Comparing methods with experiment: bulk modulus

olivine Mg2GeO4. Calculations give 123 GPa with r2SCAN+U, 123 GPa with r²SCAN and 127 GPa with r2SCAN+rVV10. Measurements give 120 GPa (olivine, single crystal, 298 K, adiabatic), 124.6 GPa (powder, synchrotron XRD in a diamond-anvil cell) and 122.6 GPa (olivine, 298 K).

CoBr2 (P-3m1). Calculations give 14.1 GPa with MS2, 9.95 GPa with PBE0, 23 GPa with optB88-vdW, Reuss's bound, as under hydrostatic pressure, 32 GPa with LDA, 17.1 GPa with r²SCAN, 25.5 GPa with r2SCAN+U+rVV10, 15 GPa with GGA-PBEsol and 5.99 GPa with HSEsol, Reuss's bound, as under hydrostatic pressure. Measurements give 24.9 GPa.

antiferroelectric orthorhombic NaNbO3 (Pbcm). Calculations give 119 GPa with r²SCAN. In the lab it is 157.5 GPa (298 K).

UAs (Pm-3m). Calculations give 103.4 GPa with MACE-MPA-0 (machine-learned potential), 102.1 GPa with r²SCAN, 117.5 GPa with LDA, 92.59 GPa with rVV10, 100.9 GPa with SevenNet-l3i5 (machine-learned potential) and 112.2 GPa with GGA-PBEsol. Experiment gives 121.6 GPa (8-coordinate, high-pressure phase).

Sc3C4 (P4/mnc). Calculations give 143 GPa with r²SCAN. In the lab it is 144 GPa.

TaN (P-6m2). Calculations give 382.2 GPa with LDA and 360.9 GPa with r²SCAN. Experiment gives 369 GPa (powder, synchrotron XRD in a diamond anvil cell to 41 GPa) and 351 GPa (powder, in situ high-pressure X-ray diffraction).

rock-salt CdTe (Fm-3m). Calculations give 46.99 GPa with GGA-PBE, 66.63 GPa with WC, 53.93 GPa with r²SCAN, 44.2 GPa with MACE-MPA-0 (machine-learned potential), 47.64 GPa with rVV10, 62.65 GPa with LDA, 57 GPa with r2SCAN+rVV10 and 56.58 GPa with GGA-PBEsol. Measurements give 68.7 GPa (6-coordinate, high-pressure phase).

pyrite-type PtAs2. Calculations give 135.5 GPa with GGA-PBE, 152.2 GPa with PBE+D3(BJ), 155 GPa with AM05, 162 GPa with PBE0, 133 GPa with optB88-vdW, 120 GPa with BEEF-vdW, 153 GPa with r²SCAN and 161 GPa with HSE. Experiment gives 224 GPa (cubic pyrite, powder, synchrotron X-ray diffraction in diamond anvil cell) and 220 GPa (high-pressure equation of state).